Computed values

Task: estimate the PBEsol result for Ba$_{2}$Pt$_{3}$Zn$_{6}$ (10$\bar{1}$0) in P$\bar{6}$2m (film 20.3 angstroms in thickness).
Answer: calculated E$_{gap}$ 0.00 eV

Task: estimate the r²SCAN+rVV10 result for La$_{3}$NiSi$_{3}$ in Imm2.
Answer: calculated E$_{gap}$ 0.00 eV

Task: estimate the HSE06+D3 result for a 2D sheet of Hf$_{3}$TiS$_{6}$Se$_{2}$ in Cm (1L).
Answer: calculated E$_{gap}$ 1.28 eV

Task: estimate the HSE06 result for LaY$_{2}$ScIn$_{4}$ in R$\bar{3}$m.
Answer: calculated E$_{gap}$ 0.00 eV

Task: estimate the DD-r²SCANH result for aluminium selenide in Cmc2$_{1}$.
Answer: calculated E$_{gap}$ 3.24 eV
In the lab, Al2Se3 (α) shows a band gap of 3.1 eV.

Task: estimate the HSE06 result for a (001) film of Ti3Ni (about 8 Å thick, with Cu for the outermost Ni).
Answer: calculated E$_{gap}$ 0.00 eV

Task: estimate the PBEsol result for the (100) surface of Mg6CuZn in I4/mmm (11.0 Å film).
Answer: calculated E$_{gap}$ 0.00 eV

Q: What does HSE06 give for GaAl$_{2}$N$_{3}$ in I$\bar{4}$m2?
A: The calculated E$_{gap}$ is 4.46 eV.
As measured, GaAl2N3 (alloy, P63mc) has a band gap of 4.87 eV (film, optical transmittance and reflectance).

Q: What does PBEsol give for La$_{8}$Pt$_{5}$AuPb$_{2}$ in Fmm2?
A: The calculated E$_{gap}$ is 0.00 eV.

Task: estimate the rVV10 result for a sheet of Mg2MnI6 in P-31m (1 layer).
Answer: calculated E$_{gap}$ 1.69 eV

Q: What does PBEsol+DMFT give for CaRhPtGa2 in P4/nmm?
A: The calculated E$_{gap}$ is 0.00 eV.

Q: What does WC give for a (110) surface slab of Y$_{3}$Zn$_{2}$Ga (thickness t ≈ 8 Å)?
A: The calculated E$_{gap}$ is 0.00 eV.

Task: estimate the HSE06 result for α-RhBi$_{2}$ (010) (film 13.6 angstroms in thickness).
Answer: calculated E$_{gap}$ 0.00 eV
Experiment gives bulk RhBi2 (phase not stated) a band gap of 0 eV (a metal, no gap).

Q: What does HISS give for BaSrPdAg in C2?
A: The calculated E$_{gap}$ is 0.00 eV.

Q: What does HSE06 give for Cd$_{4}$SnSe$_{2}$Te$_{3}$ in C2?
A: The calculated E$_{gap}$ is 0.00 eV.

Task: estimate the HSEsol result for ScCo$_{4}$Sb$_{2}$ (100) in P4$_{2}$/mnm (film 10.9 angstroms in thickness).
Answer: calculated E$_{gap}$ 0.00 eV

Q: What does PBEsol give for nickel disulfide (100) in Pnnm (film 9.0 angstroms in thickness)?
A: The calculated E$_{gap}$ is 0.00 eV.
In experiments on bulk NiS2 (pyrite, Pa-3), the band gap is 0.3 eV.

Q: What does GAM give for a 2D sheet of VPt$_{3}$S$_{3}$Se$_{5}$ in Cm (2L)?
A: The calculated E$_{gap}$ is 0.20 eV.

Task: estimate the PBEsol result for Ni$_{6}$CoCu$_{2}$In$_{6}$ in R$\bar{3}$.
Answer: calculated E$_{gap}$ 0.00 eV

Q: What does HSE06 give for rhombohedral chromium trichloride?
A: The calculated E$_{gap}$ is 3.60 eV.
Experimentally, CrCl3 (R-3) has an optical gap of 1.76 eV (single crystal, low-temperature absorbance).

Q: What does HSE06 give for Cu4Zn2SiGeS8 in Amm2?
A: The calculated E$_{gap}$ is 2.02 eV.

Task: estimate the N12 result for Sc3RhCo2Ge3 in Amm2.
Answer: calculated E$_{gap}$ 0.00 eV

Q: What does optB88-vdW give for the (100) surface of La2Rh2In in P4/mbm (7.6 Å film)?
A: The calculated E$_{gap}$ is 0.00 eV.

Q: What does TASK give for a 2D sheet of WMoSSe$_{3}$ in Pmc2$_{1}$ (3L)?
A: The calculated E$_{gap}$ is 1.16 eV.